First-principles data

| compound | symmetry | case | experiment | method | remark | result |
|---|---|---|---|---|---|---|
| Bi2RuFeO6 | C2/m | 3 GPa | - | AM05 | doubtful | volume 11.8 Å³/atom |
| CeO | Fm-3m | - | - | WC | - | volume 15.0 Å³/atom |
| InGa3TeSe3 | P3m1 | 6 GPa | - | r²SCAN+D4 | doubtful: the gap is so narrow that the bands may be crossed or inverted | computed band gap 0.10 eV |
| ScTaO4 | Cmc2_1 | - | - | MACE-MPA-0+D3(BJ) (machine-learned potential) | - | formation energy -3.28 eV/atom |
| MoReS4 | P-6m2 | 2 GPa | - | PBE+D3(BJ) | - | volume 16.4 Å³/atom |
| Mo4S7Se | P3m1 | (0001) in-plane biaxial strain of -1.5% | - | HSE06 hybrid DFT | - | computed smallest direct gap 2.055 eV |
| 2H-WSSe | - | (0001) in-plane biaxial strain of +2% | - | GFN1-xTB (tight binding) | - | volume 18.4 Å³/atom |
| Li2WO4 | Fd-3m | - | Li2WO4 (C2/c): volume = 10.36 Å³/atom (diffraction) | DFT (PBE) | - | volume 11.1 Å³/atom |
| Pb3ZrTi2O9 | Cmm2 | 7.5 GPa | - | DFT (PBE) | - | volume 13.0 Å³/atom |
| ZrMoC2 | P4/mmm | - | - | DFT (PBE) | doubtful: it includes the strain energy of another functional's geometry | formation energy -0.38 eV/atom |
| HfMoZrWO8 | P2 | - | - | DFT-LDA | doubtful | volume 13.0 Å³/atom |
| CaTaNb2O6 | Amm2 | (100) in-plane biaxial strain of -4.5% | - | CHGNet 0.3.0 (machine-learned potential) | doubtful: it relaxed to a cell whose proportions differ from the given one's by over 8% | energy relative to the unstrained cell 46.48 meV/atom; mean in-plane stress, positive in tension -13.06 GPa |
| Hf2GeSiTe8 | Pmmm | - | - | PET-OMAD-S (machine-learned potential) | without LO-TO splitting | highest zone-center phonon 221 cm-1 |
| SnGeSb4Se8 | Cm | (010) in-plane biaxial strain of +3% | - | DFT (PBEsol) | - | volume 28.4 Å³/atom |
| YCr4Ge2 | P4_2/mnm | - | - | DFT (PBE) | - | volume 15.4 Å³/atom |
| PdSeS | P2_1/c | uniaxial strain ε = +1% along [001] | unstrained PdSeS (alloy, Pbca): band gap = 0.65 eV | r²SCAN+rVV10 | - | computed smallest direct gap 0.980 eV |
| InNaO | P4/mmm | - | - | WC | - | density of states within about 0.2 eV of the Fermi level 0.222 states/eV per atom; mean Fermi velocity 5.525 10⁵ m/s |
| Ta3SbO10 | Pm | -1.6% uniaxial strain along [100] | - | DFT (PBEsol) | - | longest distance from O to its first shell of neighbours 2.041 Å |
| In4SbAs3 | P-43m | - | - | PBE+D3 | - | bulk modulus 48 GPa |
| 1T-CrS2 | - | uniaxial strain ε = +2.4% along [1-100] | - | SCAN | - | density of states within about 0.2 eV of the Fermi level 0.490 states/eV per atom; mean Fermi velocity 4.127 10⁵ m/s; spin polarisation near the Fermi level 65.47 %; largest spin moment on one atom 2.659 μB |
| GeBr4 | P2_1/c | 1 GPa | - | revTPSS | doubtful | hole mass (harmonic mean over directions) 1.922 m_e |
| BaSrPt2O6 | P-6m2 | 7.5 GPa | - | r2SCAN meta-GGA | - | volume 13.7 Å³/atom |
| AlIn2GaAs2P2 | Pmm2 | - | - | DFT (PBEsol) | - | volume 24.0 Å³/atom |
| B2Al4PAs5 | Cm | - | - | HSE06@PBE | - | computed smallest direct gap 1.014 eV |